DFT results

formula  symmetry  method  cell volume per atom [A^3/atom]  observed
orthorhombic iron orthosilicate  Fddd  r2SCAN meta-GGA  10.8  Fe2SiO4 (Pnma): volume = 10.96 Å³/atom (296 K, diffraction)
PrZn3WN5  P21/c  r2SCAN meta-GGA  13.7  -
rhombohedral Ga3VO6  R-3  r²SCAN+U  9.8  -
CuCoCr2Te6  P3m1  r²SCAN+rVV10  24.4  -
B19 WIr  Pmma  r2SCAN meta-GGA  14.9  volume = 14.78 Å³/atom (diffraction)
cubic cesium borohydride  F-43m  r2SCAN meta-GGA  16.5  -
triclinic Au5BO4  P-1  r2SCAN meta-GGA  14.7  -
tetragonal NaSr11Ti8V4N24  P4mm  DFT (PBEsol)  13.9  -
tetragonal ScMn2Al  I4/mmm  r2SCAN meta-GGA  16.2  -
triclinic CrSnSeO4  P1  r²SCAN+U+rVV10  13.2  -
orthorhombic YSc5Fe10Be2  Imm2  r2SCAN meta-GGA  14.6  -
hexagonal CuMnOSe  P63mc  r²SCAN+rVV10  14.7  -